Simulation summary

compound  symmetry  case  method  remark  calculated E<sub>g</sub> (direct) [eV]  measured
BiSb<sub>3</sub>SeTe<sub>5</sub>  R3m  uniaxial strain ∥ [1-100]: +3%, transverse dimensions constant  RPBE+D3  doubtful: the gap is so narrow that the bands may be crossed or inverted  0.105  -
Al<sub>2</sub>GaSb<sub>3</sub>  P3m1  pressure: 4 GPa  GW (G0W0@PBE)  -  1.337  -
selenium  P3<sub>1</sub>21  -  LDA  -  0.432  smallest direct gap = 1.95 eV (at an unstated temperature)
lutetium niobate  P-4m2  -  AM05  -  1.990  -
AgTaO3  Pm-3m  -  PBE  -  2.293  -
BeGeAs2  I-42d  -  r2SCAN  -  1.379  -
PbBrI  P3m1  +1.6% (0001) biaxial strain, out-of-plane dimension fixed  GW (G0W0@PBE)  -  3.453  -
GaTlSSe  -  nanosheet  HSE06  -  1.091  -
LiSbS<sub>2</sub>  R-3m  uniaxial strain ε = -1% along [11-20]  LAK  -  1.487  -
lanthanum yttrium oxide  P3m1  -  RPBE  -  4.459  -
cesium lead bromide  I4/mcm  -  PBE0@PBE  -  2.973  -
Al7As3PSb3  P1  -  PBE0@PBE  -  2.922  -